DFT results

The (112) face of Er3P4Rh7 (C2/m) was studied in DFT (r2SCAN), where its work function φ equals 4.22 eV.
Ge7InSc16Se32 (P-43m) was studied in HSEsol, where its ρ equals 4.58 g/cm3 and its decomposition energy (negative if stable) equals 97 meV atom⁻¹.
Within r²SCAN+rVV10, BiRuSe (P2_1/c) is found to have a formation energy per atom of -0.32 eV per atom.
Within r²SCAN+rVV10, the (001) face of Se2Ta5 (I4/mmm) is found to have a work function φ of 3.89 eV.
Within DFT (r2SCAN), the (010) face of Co4Mg9Y11 (Cmmm) is found to have a surface energy σ of 0.93 J/m^2.
EuIrGa3 (Pm-3m) was studied in DFT (r2SCAN), where its bulk modulus B0 equals 107 GPa.
Within DFT (r2SCAN), the (103) face of O6PtSr2Ti (I4/m) (remark: may be polar) is found to have a surface energy σ of 1.49 J/m^2.
N2SiZn (Pmc2_1) was studied in hybrid DFT (HSE06), where its formation energy per atom equals -0.82 eV per atom.
MgFe2O4 (Imma) was studied in r²SCAN+U, where its bulk modulus B0 equals 184 GPa. As measured, MgFe2O4 (spinel, Fd-3m) has a bulk modulus of 170.5 GPa (300 K, powder XRD equation of state).
Ag8F48RuV7 (R-3) was studied in DFT (r2SCAN) (remark: the magnetic order is undecided), where its maximum local magnetic moment equals 1.57 Bohr magnetons, its magnetisation μ0M equals 0.04 T and its magnetic energy difference ΔE = E_other − EFM (lowest-energy other order) equals 0.0 meV per magnetic atom.
Within DFT (r2SCAN), the (11-20) face of AgS2Sc (R3m) (remark: on (11−20), next to S and Sc) is found to have a r2SCAN activation energy for dissociation of adsorbed H2 of 1.30 eV, a r²SCAN barrier height Eb for dissociative chemisorption of gaseous H2 of 1.151 eV, an EFS(H2 dissociation, adjacent fragments, r²SCAN) of 1.07 eV and a DFT-r2SCAN transition-state energy for bond cleavage in H2 of 1.15 eV.
La2PbPd2 (P4/mbm) was studied in DFT (r2SCAN), where its formation energy per atom equals -0.91 eV per atom.
Within DFT (r2SCAN), the (011) face of CuIr2Y2 (Immm) is found to have a work function φ of 3.94 eV.
The (100) face of cubic O3SrV was studied in RPBE (remark: on the VO2 side of (100), nearest to O), where its RPBE dissociative adsorption energy of N2 (adjacent fragments) equals 5.34 eV.
Within r²SCAN+rVV10, Cu3Mg2Zn (P-3m1) is found to have a mean atomic volume of 13.9 Å³/atom.
MgTe3Zn2 (Cc) was studied in the study of doping limits (r²SCAN+rVV10, against HSE06's band edges), where its n-type doping limit below the conduction band minimum equals 0.50 eV, its p-type pinning energy relative to the VBM equals -0.22 eV and its min(n-type doping limit below CBM, p-type doping limit above VBM) equals -0.22 eV.
The (10-17) surface of Ge3Te4 (R-3m) was studied in DFT (r2SCAN), where its work function φ equals 4.97 eV.
S6Sc5 (C2/m) was studied in DFT (PBEsol), where its bulk modulus B0 equals 89 GPa.
Al4CdSSb4 (Cm) was studied in DFT (r2SCAN), where its mean atomic volume equals 28.5 Å³/atom.
tetragonal scheelite BiO4V was studied in G0W0 with the Bethe-Salpeter equation (from r²SCAN) (remark: estimated for the indirect exciton, with the direct one at 3.26 eV), where its calculated optical bandgap at the G0W0/BSE level equals 3.19 eV.
Within DFT (r2SCAN), the (121) surface of CrAu4 (I4/m) is found to have a work function φ of 4.96 eV.
The (110) face of ordered Ga0.5Al0.5Sb (I-42d) was studied in r²SCAN+rVV10, where its EA (semi-local DFT) equals 3.75 eV and its semilocal ionisation potential IP = E_vac − EV equals 4.85 eV.
Within hybrid DFT (HSE06), HfMn2Se6 (P-3m1) is found to have a calculated bandgap energy of 0.00 eV.
Within hybrid DFT (HSE06), Be3N2 (Ia-3) is found to have a calculated bandgap energy of 4.57 eV. Experiment gives Be3N2 (Ia-3) a band gap of 3.8 eV (film, ellipsometry).